trirutile Cr$_2$O$_6$W; r2SCAN+U (remark: without scattering by spins); κ$_L$ along a at 300 K (BTE, r2SCAN+U): 25.92 W/(m K); lattice contribution to the thermal conductivity along b at 300 K (Peierls–Boltzmann equation, r2SCAN with a Hubbard U correction): 25.92 W/(m K); phonon thermal conductivity in the c direction at 300 K from the BTE with r2SCAN+U force constants: 28.15 W/(m K); largest eigenvalue of κ$_{lat}$ (r2SCAN+U, phonon BTE, T = 300 K): 28.15 W/(m K); orientation-averaged κ$_{ph}$ at 300 K with all elements monoisotopic (Boltzmann transport, r2SCAN with a Hubbard U correction): 27.03 W/(m K)
beta-zinc molybdate; r2SCAN+U; atomic volume: 10.9 Å^3/atom; vs expt.: ZnMoO4 (P-1): volume 14.27 Å³/atom (diffraction)
MnI$_2$·2H$_2$O (C2/m); HSE06; calculated minimum vertical gap between the valence and conduction bands: 4.06 eV
chalcopyrite magnesium germanium arsenide; Boltzmann equation in r2SCAN+rVV10; relative coherence contribution to the lattice thermal conductivity at 300 K (BTE, r2SCAN): 1.00 %; ratio of κ$_L$ in the most conductive direction to that in the least conductive at 300 K (Boltzmann transport, r²SCAN): 1.12; lowest principal lattice thermal conductivity at 300 K from the phonon Boltzmann equation with r2SCAN force constants: 14.29 W/(m K); mean ratio of phonon line width to phonon frequency at 300 K (DFT-BTE, r2SCAN): 0.60 %; average lattice thermal conductivity at 300 K (r2SCAN+rVV10): 14.8 W/(m K)
V3AsN (Cmcm); PBEsol; compression modulus: 216 GPa
VRh4Pt4 (I4/mmm); r2SCAN; volumetric mass density: 16.08 g cm⁻³; energy above the convex hull of competing phases: -38 meV/atom; energy of cohesion: 5.77 eV/atom; density of states at the Fermi level: 0.76 per eV per atom
In$_2$N$_4$Sr$_3$ (Pnna); HSE06; net magnetic moment μ: 0.00 μB/atom
Ca$_2$LaO$_6$Ta (Pc); derived from first-order quasi-harmonic phonons in HSE06 (with r2SCAN's k-mesh correction); HSE06-calculated strength of the thermoelastic relaxation at 300 K: 11.67 parts per thousand
Ca$_3$Nb$_2$O$_8$ (C2/m); r2SCAN+rVV10; atomic volume: 14.3 Å^3/atom
BeSe$_4$Zn$_3$ (I-42m); HSE06; κ$_L$ along a at 300 K (HSE06, BTE): 15.21 W/(m K); κ$_{lat}$ along the b axis at 300 K from the phonon Boltzmann equation in HSE06: 15.21 W/(m K); κ$_L$ along c at 300 K (HSE06, phonon BTE): 14.89 W/(m K); phonon MFP at 50% of cumulative κ$_L$ at 300 K from the HSE06 Boltzmann transport equation: 161.5 nm; orientation-averaged phonon thermal conductivity at 300 K excluding phonon-isotope scattering (BTE with the HSE06 hybrid functional): 16.09 W/(m K); proportion of heat-carrying phonon scattering due to 4-phonon interactions at 300 K (Peierls-Boltzmann equation, HSE06 hybrid functional): 12.2 %
Ba$_5$O$_6$Sr (C2/m); HSE06; calculated E$_{gap}$: 3.48 eV
Al$_3$CuHf$_2$ (R-3m); r2SCAN; hyperbolic bandwidth: 0.00 eV; chroma √(a*² + b*²): 2; lightness in CIE L*a*b* colour space: 76; a* value: -1; b* (yellowness/blueness): -1; plasma energy (minimum over polarisation directions): 3.72 eV